Within r²SCAN+SOC, intermetallic Y2Pt3PdGa2 (P3m1) is found to have a volume of 18.6 Å³/atom.
Within r²SCAN, Na2AgBiS4 (I-4) is found to have a volume of 27.6 Å³/atom.
intermetallic Be5Fe (F-43m) (spin polarisation off) was studied in r²SCAN, where its volume equals 8.2 Å³/atom.
SnTaMoS6 (P3m1) was studied in r²SCAN+rVV10, where its volume equals 20.1 Å³/atom.
HgGaCl4 (P-1) (-1.2% uniaxial strain along [100]) was studied in HSE06+D3, where its volume equals 29.2 Å³/atom.
In experiments on unstrained TiSr2O4 (I4/mmm), the volume is 13.58 Å³/atom (diffraction). Ruddlesden-Popper TiSr2O4 (I4/mmm) (ε_biax = +0.5% in the (001) plane) was studied in vdW-DF-cx, where its volume equals 13.6 Å³/atom.
Within GGA-PBEsol, the zirconium iron nitride Zr4FeN2 (Cmcm) (ferromagnetic configuration) is found to have a volume of 14.6 Å³/atom.
Experiment gives unstrained SnZnAs2 (I-42d) a volume of 25.04 Å³/atom (diffraction). chalcopyrite SnZnAs2 (I-42d) (ε_biax = +0.75% in the (001) plane) was studied in HSE, where its volume equals 25.7 Å³/atom.
the lithium manganese oxide Li14Mn2O9 (P-3) (ε_biax = +2% in the (0001) plane) was studied in MACE-MPA-0+D3(BJ) (machine-learned potential), where its volume equals 9.6 Å³/atom.
ZrNiSi3 (Cmmm) (at 3 GPa) was studied in r²SCAN, where its volume equals 14.7 Å³/atom.
Within vdW-DF3-opt2, intermetallic Sc3Au2Zn2Sn2 (Cm) is found to have a volume of 19.5 Å³/atom.
GaVO4 (C2/m) was studied in r²SCAN, where its volume equals 11.4 Å³/atom.